Simulation summary

formula, space group, system, functional, mean atomic volume [Å³/atom], expt.
Li2Fe(SO4)2, P21/c, -, r²SCAN+U, 11.8, -
kesterite-type Ag2ZnGeS4, -, -, HSE06 hybrid DFT, 21.8, -
triclinic Cs7RbMg4(SeO4)8·24H2O, P1, -, r2SCAN meta-GGA, 12.3, -
1T-titanium disulfide, P-3m1, -, r²SCAN+rVV10, 19.3, volume = 19.14 Å³/atom (diffraction)
Ca15Ti16O48, Pm, no spin, r2SCAN meta-GGA, 11.3, -
monoclinic Hf2Zr2N3, C2/m, -, r2SCAN meta-GGA, 13.5, -
CsEuAsSe3, P21/c, -, r²SCAN+rVV10, 30.9, -
wurtzite cadmium selenide, -, -, HSE06+D3, 27.7, volume = 28.05 Å³/atom (diffraction)